Compound	Space group	Case	experimental value	Functional	Result
disilicon dinitride oxide	Cmc2_1	-1% uniaxial strain along [001]	Si2N2O (Cmc21): a = 8.891, b = 5.478, c = 4.83 Å (diffraction, on the paper's own axes); unstrained Si2N2O (sinoite, Cmc21): density 2.84 g/cm³	GGA-PBE	lattice parameter a 8.979 Å; b-axis length 5.553 Å; cell parameter along the c axis 4.847 Å; mass density 2.754 g/cc; mean distance to the closest neighbouring atom 1.675 Å; shortest center-to-vertex distance in the O coordination polyhedron 1.640 Å
Sc3TiN4	Pm-3m	+3% uniaxial strain along [111]	-	GGA-PBEsol	lattice parameter a 4.421 Å; mass density 4.593 g/cc; mean distance to the closest neighbouring atom 2.210 Å; shortest center-to-vertex distance in the Sc coordination polyhedron 2.210 Å; d_max from Sc to its first coordination shell 2.210 Å; average transverse strain -0.530 %
K6ZnSe4	P63mc	at 1 GPa	-	r²SCAN	lattice parameter a 10.09 Å; cell parameter along the c axis 7.734 Å; mass density 3.003 g/cc; mean distance to the closest neighbouring atom 2.905 Å; shortest center-to-vertex distance in the Se coordination polyhedron 2.511 Å; d_max from Se to its first coordination shell 2.519 Å
Si2GeO6	C222	+2.4% biaxial strain in the (100) plane	-	GGA-PBEsol	lattice parameter a 5.049 Å; b-axis length 9.301 Å; cell parameter along the c axis 5.832 Å; mass density 2.726 g/cc; mean distance to the closest neighbouring atom 1.647 Å; shortest center-to-vertex distance in the O coordination polyhedron 1.627 Å
palladium	-	at 3 GPa	Pd (cubic, Fm-3m) at ambient pressure: density 12.02 g/cm³ (293 K); Pd (fcc, Fm-3m) at ambient pressure: a = 3.89 Å	r²SCAN	lattice parameter a 3.891 Å; mass density 11.99 g/cc; mean distance to the closest neighbouring atom 2.752 Å; shortest center-to-vertex distance in the Pd coordination polyhedron 2.752 Å; d_max from Pd to its first coordination shell 2.752 Å; volumetric strain -1.529 %
ordered Ta0.2Nb0.8N	Cm	-	-	r²SCAN	lattice parameter a 12.60 Å; b-axis length 2.951 Å; cell parameter along the c axis 5.865 Å; mass density 9.526 g/cc; mean distance to the closest neighbouring atom 2.223 Å; interaxial angle β in the conventional cell 95.48 °
ordered Mg0.5Zn0.5O	Cm	-	-	GGA-PBE	lattice parameter a 21.66 Å; b-axis length 3.301 Å; cell parameter along the c axis 5.694 Å; mass density 4.114 g/cc; mean distance to the closest neighbouring atom 1.992 Å; interaxial angle β in the conventional cell 105.1 °
AlTiGeN	P-6m2	-3% biaxial strain in the (0001) plane	-	rev-vdW-DF2	lattice parameter a 2.977 Å; cell parameter along the c axis 16.30 Å; mass density 4.288 g/cc; mean distance to the closest neighbouring atom 2.363 Å; shortest center-to-vertex distance in the Al coordination polyhedron 2.797 Å; d_max from Al to its first coordination shell 2.977 Å
Ni7Si4	P-6m2	-	-	GGA-PBE	lattice parameter a 3.862 Å; cell parameter along the c axis 9.847 Å; mass density 6.829 g/cc; mean distance to the closest neighbouring atom 2.316 Å
TiMoCN	R3m	-	-	r²SCAN	lattice parameter a 3.036 Å; cell parameter along the c axis 15.09 Å; mass density 7.025 g/cc; mean distance to the closest neighbouring atom 2.124 Å
RuNbO4	Cmmm	-	-	GGA-PBE	lattice parameter a 6.698 Å; b-axis length 6.737 Å; cell parameter along the c axis 3.047 Å; mass density 6.231 g/cc; mean distance to the closest neighbouring atom 2.014 Å; shortest center-to-vertex distance in the O coordination polyhedron 2.007 Å
SiO2	Cc	-	a = 18.49, b = 4.991 Å (single crystal, single-crystal X-ray diffraction, on the paper's own axes), density 2.27 g/cm³ (tridymite (monoclinic))	GGA-PBEsol	lattice parameter a 5.084 Å; b-axis length 8.733 Å; cell parameter along the c axis 8.385 Å; mass density 2.144 g/cc; mean distance to the closest neighbouring atom 1.616 Å; interaxial angle β in the conventional cell 91.53 °
Ag3Zn3Sn2	Pm	-0.5% biaxial strain in the (010) plane	-	r²SCAN	lattice parameter a 5.651 Å; b-axis length 4.343 Å; cell parameter along the c axis 6.138 Å; mass density 8.347 g/cc; mean distance to the closest neighbouring atom 2.734 Å
ordered VW0.5Mo0.5S4	P-6m2	+1% uniaxial strain along [1-100]	-	PBE+D3(BJ)	lattice parameter a 3.168 Å; cell parameter along the c axis 23.64 Å; mass density 5.190 g/cc; mean distance to the closest neighbouring atom 2.372 Å; shortest center-to-vertex distance in the S coordination polyhedron 2.342 Å; d_max from S to its first coordination shell 2.412 Å
chalcopyrite zinc tin diarsenide	-	-	a = 5.851, c = 11.704 Å (chalcopyrite, 298 K), density 5.53 g/cm³ (298 K, pycnometry)	r²SCAN	lattice parameter a 5.864 Å; cell parameter along the c axis 11.77 Å; mass density 5.481 g/cc; mean distance to the closest neighbouring atom 2.505 Å
ordered InGa0.5Al0.5O3	R3	+1.5% biaxial strain in the (11-20) plane	-	GGA-PBEsol	lattice parameter a 5.279 Å; cell parameter along the c axis 13.96 Å; mass density 6.331 g/cc; mean distance to the closest neighbouring atom 1.982 Å; shortest center-to-vertex distance in the Al coordination polyhedron 1.922 Å; d_max from Al to its first coordination shell 1.989 Å
Ga5AlP6	P3m1	+0.5% uniaxial strain along [1-100]	-	GGA-PBE	lattice parameter a 3.894 Å; cell parameter along the c axis 19.17 Å; mass density 3.716 g/cc; mean distance to the closest neighbouring atom 2.382 Å; shortest center-to-vertex distance in the P coordination polyhedron 2.379 Å; d_max from P to its first coordination shell 2.394 Å
ordered HfGe0.5Si0.5O4	P-4m2	at 1.5 GPa	-	GGA-PBE	lattice parameter a 3.389 Å; cell parameter along the c axis 10.93 Å; mass density 7.751 g/cc; mean distance to the closest neighbouring atom 1.918 Å; ⟨d⟩ from the Ge site to its 4 NNs 1.901 Å
ScIn2GaO6	P-6m2	at 6 GPa	-	GGA-PBE	lattice parameter a 3.392 Å; cell parameter along the c axis 12.24 Å; mass density 5.994 g/cc; mean distance to the closest neighbouring atom 2.034 Å; shortest center-to-vertex distance in the In coordination polyhedron 2.205 Å; d_max from In to its first coordination shell 2.223 Å
Co2CuAl2	R-3m	-3.6% biaxial strain in the (0001) plane	-	GGA-PBE	lattice parameter a 2.588 Å; cell parameter along the c axis 31.39 Å; mass density 6.441 g/cc; mean distance to the closest neighbouring atom 2.482 Å; d_max from Co to its first coordination shell 2.588 Å
BaCoF4	Cmc2_1	-	a = 4.21 Å (on the paper's own axes)	PBE+U	lattice parameter a 4.197 Å; b-axis length 14.87 Å; cell parameter along the c axis 5.982 Å
PtPdAu2	P2/m	-	-	GGA-PBEsol	lattice parameter a 4.875 Å; b-axis length 2.817 Å; cell parameter along the c axis 13.80 Å; mass density 18.28 g/cc; mean distance to the closest neighbouring atom 2.811 Å; interaxial angle β in the conventional cell 90.05 °
AuBiZr2O6	P4/mmm	at 3 GPa	-	GGA-PBEsol	lattice parameter a 4.001 Å; cell parameter along the c axis 8.338 Å; mass density 8.515 g/cc; mean distance to the closest neighbouring atom 2.185 Å; shortest center-to-vertex distance in the Zr coordination polyhedron 2.035 Å; d_max from Zr to its first coordination shell 2.105 Å
TaNb2AsO10	Pm	at 16 GPa	-	r²SCAN	lattice parameter a 3.788 Å; b-axis length 3.662 Å; cell parameter along the c axis 12.43 Å; mass density 5.796 g/cc; mean distance to the closest neighbouring atom 1.811 Å; shortest center-to-vertex distance in the Ta coordination polyhedron 1.853 Å